At the SevenNet-0 (machine-learned potential) level, Pb3GeSn2 in I-4m2 (at 3 GPa) shows a volume of 35.9 Å³/atom.
In experiments on NaPb (I41/acd), the volume is 31.04 Å³/atom (diffraction). At the PET-MAD-S 1.6 (machine-learned potential) level, NaPb intermetallic in Pm-3m shows a volume of 27.3 Å³/atom.
In experiments on LiAg2Al (Fm-3m), the volume is 15.74 Å³/atom (diffraction). At the r²SCAN+D3(BJ) level, LiAg2Al intermetallic in Fm-3m shows a volume of 15.0 Å³/atom.
At the PBEsol level, lithium vanadium fluoride (LiVF3) in R-3 shows a volume of 10.1 Å³/atom.
Measurements on unstrained NaF (Fm-3m) find a volume of 12.49 Å³/atom (341 K, diffraction). At the MACE-MPA-0 (machine-learned potential) level, rock salt NaF in Fm-3m (-1% biaxial strain in the (001) plane) shows a volume of 13.1 Å³/atom.
At the PBEsol level, strontium tin hafnium oxide (SrSnHf2O6) in P4/mmm shows a volume of 13.7 Å³/atom.
According to PBE+U, TaSbO5 in C2/m has a volume of 14.4 Å³/atom.
According to SCAN, Ru6Ge2Si in P-6 has a volume of 13.8 Å³/atom.